DFT results

| Crystal | Space group | System | Theory | Result | experiment |
|---|---|---|---|---|---|
| TiV$_5$Mo$_2$ | I4/mmm, no. 139 | - | r²SCAN | average volume per atom 14.2 Å3/atom | - |
| vacancy-ordered double perovskite rubidium hexachloroplatinate | - | +0.5% biaxial strain in the (001) plane | GGA-PBEsol | average volume per atom 27.1 Å3/atom | unstrained Rb2PtCl6 (Fm-3m): volume 26.82 Å³/atom (diffraction) |
| Mg2MnSe3 | Imm2 | spins 120° spiral | HSE | maximum site-projected spin moment 4.457 μ_B; relative total energy (ferromagnetic start = 0) -20.47 meV per Mn atom | - |
| MnFePtPd | Imm2, no. 44 | on the lattice of MnFePtNi | optB88-vdW | magnetic moment 0.00 Bohr magnetons per atom | - |
| CdHg3S4 | P-43m | - | r²SCAN | K$_0$ 59 GPa | - |
| Mg$_4$Co | Ibam, no. 72 | - | HSE12 | calculated band gap 0.00 eV | - |
| Al2PAs | R3m | -2.4% biaxial strain in the (10-10) plane | GFN1-xTB (tight binding) | strain-induced change in total energy 10.08 meV atom⁻¹; mean in-plane normal stress in the tension-positive convention -3.201 GPa | - |
| Cs$_2$AuH$_5$ | I4mm, no. 107 | -1% biaxial strain in the (001) plane | PBEsol+D4 | CBM effective mass 0.69 m_e | - |